DFT (r2SCAN) run on SrTiV2O8 (C2/m) finished: hydrostatic pressure coefficient of the energy gap = 30.6 meV/GPa, calculated slope of Eg versus the natural logarithm of volume = -1.61 eV, calculated aV (lowest direct gap) = -1.89 eV, bulk modulus = 52.5 GPa
DFT (r2SCAN) run on La13Gd3O24 (P1) finished: hydrostatic pressure coefficient of the energy gap = 9.4 meV/GPa, calculated slope of Eg versus the natural logarithm of volume = -1.15 eV, calculated aV (lowest direct gap) = -1.56 eV, volume dependence of the magnetic moment, ∂ln m/∂ln V = 0.02, bulk modulus = 123 GPa
r2SCAN+rVV10 run on NbOF3 (niobium oxytrifluoride) (Cmcm) finished: hydrostatic pressure coefficient of the energy gap = -2.0 meV/GPa, calculated slope of Eg versus the natural logarithm of volume = 0.08 eV, calculated aV (lowest direct gap) = 0.08 eV, bulk modulus = 40.7 GPa
DFT (r2SCAN) run on NaCl-type barium oxide finished: hydrostatic pressure coefficient of the energy gap = -43.4 meV/GPa, calculated slope of Eg versus the natural logarithm of volume = 3.29 eV, calculated aV (lowest direct gap) = 3.29 eV, bulk modulus = 75.9 GPa [experimental value: bulk modulus = 75.4 GPa]
r2SCAN+rVV10 run on V2WSe4S2 (P3m1) finished: hydrostatic pressure coefficient of the energy gap = -63.0 meV/GPa, calculated slope of Eg versus the natural logarithm of volume = 2.05 eV, calculated aV (lowest direct gap) = -0.87 eV, volume dependence of the magnetic moment, ∂ln m/∂ln V = 0.39, bulk modulus = 32.5 GPa
r2SCAN+rVV10 run on C22H18CuEr2N2O18 (P-1) (remark: 4f levels left out) finished: hydrostatic pressure coefficient of the energy gap = -7.6 meV/GPa, calculated slope of Eg versus the natural logarithm of volume = 0.14 eV, calculated aV (lowest direct gap) = 1.32 eV, bulk modulus = 18.5 GPa
DFT (r2SCAN) run on KSbO2 (C2/c) finished: hydrostatic pressure coefficient of the energy gap = -88.6 meV/GPa, calculated slope of Eg versus the natural logarithm of volume = 2.06 eV, calculated aV (lowest direct gap) = 2.19 eV, bulk modulus = 23.3 GPa
r2SCAN+rVV10 run on CaAgBiTe3 (P2_1/m) finished: hydrostatic pressure coefficient of the energy gap = 50.1 meV/GPa, calculated slope of Eg versus the natural logarithm of volume = -1.89 eV, calculated aV (lowest direct gap) = -3.10 eV, bulk modulus = 37.8 GPa
r2SCAN+rVV10 run on BaSr2Al2As4 (C2/m) finished: hydrostatic pressure coefficient of the energy gap = -147 meV/GPa, calculated slope of Eg versus the natural logarithm of volume = 4.17 eV, calculated aV (lowest direct gap) = 3.70 eV, bulk modulus = 28.4 GPa
DFT (r2SCAN) run on CaNb2O3(PO4)2 (C2/c) finished: hydrostatic pressure coefficient of the energy gap = 46.2 meV/GPa, calculated slope of Eg versus the natural logarithm of volume = -4.11 eV, calculated aV (lowest direct gap) = -4.05 eV, bulk modulus = 88.9 GPa
DFT (r2SCAN) run on Al2WO6 (P-31m) finished: hydrostatic pressure coefficient of the energy gap = 10.0 meV/GPa, calculated slope of Eg versus the natural logarithm of volume = -2.71 eV, calculated aV (lowest direct gap) = -3.27 eV, bulk modulus = 270 GPa
r2SCAN+U run on ScMo2O6 (P2_1) finished: hydrostatic pressure coefficient of the energy gap = -11.9 meV/GPa, calculated slope of Eg versus the natural logarithm of volume = 2.55 eV, calculated aV (lowest direct gap) = 2.97 eV, volume dependence of the magnetic moment, ∂ln m/∂ln V = 0.34, bulk modulus = 214 GPa
r2SCAN+rVV10 run on C24H27NO6 (P1) finished: hydrostatic pressure coefficient of the energy gap = -131 meV/GPa, calculated slope of Eg versus the natural logarithm of volume = 1.65 eV, calculated aV (lowest direct gap) = 1.62 eV, bulk modulus = 12.6 GPa
r2SCAN+U run on CoFeCrO4 (P4_122) finished: hydrostatic pressure coefficient of the energy gap = -12.7 meV/GPa, calculated slope of Eg versus the natural logarithm of volume = 2.41 eV, calculated aV (lowest direct gap) = 1.32 eV, volume dependence of the magnetic moment, ∂ln m/∂ln V = 0.17, bulk modulus = 190 GPa
r2SCAN+rVV10 run on ordered Mg0.5Cd0.5Te (I-42d) finished: hydrostatic pressure coefficient of the energy gap = 99.8 meV/GPa, calculated slope of Eg versus the natural logarithm of volume = -4.04 eV, calculated aV (lowest direct gap) = -4.04 eV, bulk modulus = 40.5 GPa
r2SCAN+U run on Mn2FeV3(PO4)6 (P1) finished: hydrostatic pressure coefficient of the energy gap = -5.8 meV/GPa, calculated slope of Eg versus the natural logarithm of volume = 0.84 eV, calculated aV (lowest direct gap) = 0.87 eV, volume dependence of the magnetic moment, ∂ln m/∂ln V = 0.16, bulk modulus = 144 GPa